{"compound": "HfSe2", "space_group": "P-3m1", "system": "on the lattice of HfS2", "method": "PBE+D3(BJ)", "c33 [GPa]": 127.0, "c44 [GPa]": 36.37, "Poisson's ratio νH in the Hill approximation": 0.237}
{"compound": "monoclinic ZrTiWSi6", "space_group": "P2, monoclinic", "system": "+1.5% (001) biaxial strain", "method": "LAK", "mean density of states in a window of roughly ±0.2 eV centred on EF [states/eV per atom]": 0.241}
{"compound": "ReCl6", "space_group": "R-3", "system": "-3% uniaxial strain along [0001]", "method": "rev-vdW-DF2", "total magnetic moment per atom [μB per atom]": 0.14}
{"compound": "hexagonal BaAlGa", "space_group": "P-6m2, hexagonal", "method": "vdW-DF2", "average volume per atom [A^3/atom]": 32.5}
{"compound": "tetragonal Sc2V2GeSi", "space_group": "P4mm, tetragonal", "system": "uniaxial strain ∥ [100]: -1%", "method": "DFT-LDA", "mean density of states in a window of roughly ±0.2 eV centred on EF [states/eV per atom]": 1.119, "largest on-site spin moment [Bohr magnetons]": 0.000}
{"compound": "hexagonal Y5Si3", "space_group": "P6_3/mcm, hexagonal", "system": "uniaxial strain ∥ [0001]: -1%", "method": "DFT (PBEsol)", "mean density of states in a window of roughly ±0.4 eV centred on EF [states/eV per atom]": 0.687, "E_strained − E_unstrained [meV atom⁻¹]": 0.900, "stress along the uniaxial loading direction (positive for tension) [GPa]": -1.191}
{"compound": "hexagonal BN (boron nitride)", "space_group": "P-6m2, hexagonal", "method": "DFT-LDA", "average volume per atom [A^3/atom]": 8.6, "expt.": "BN (F-43m): volume 5.91 Å³/atom (diffraction)"}
{"compound": "Cs2SnI6", "space_group": "Fm-3m", "system": "+1% uniaxial strain along [111]", "method": "PET-OMat-S (machine-learned potential)", "E_strained − E_unstrained [meV atom⁻¹]": 0.097, "stress along the uniaxial loading direction (positive for tension) [GPa]": 0.069}
{"compound": "rhombohedral In2S3 (indium sulphide)", "space_group": "R-3m, rhombohedral", "system": "uniaxial strain ∥ [1-100]: +2%", "method": "PBE+D3(BJ)", "average volume per atom [A^3/atom]": 22.3, "expt.": "unstrained In2S3 (R-3c): volume 21.83 Å³/atom (diffraction)"}
{"compound": "hexagonal TaN (tantalum mononitride)", "space_group": "P6_3/mmc, hexagonal", "system": "-1.5% (11-20) biaxial strain", "method": "DFT (PBEsol)", "mean density of states in a window of roughly ±0.2 eV centred on EF [states/eV per atom]": 0.165, "average Fermi velocity [10⁵ m/s]": 4.502}
{"compound": "SiSn", "space_group": "F-43m", "method": "SCAN", "average volume per atom [A^3/atom]": 27.0}
{"compound": "NbSe2 (niobium(IV) selenide)", "system": "2D sheet, in-plane strain: +2.4%, biaxial", "method": "GFN1-xTB (tight binding)", "remark": "without LO-TO splitting", "ω_max(Γ) [cm⁻¹]": 242}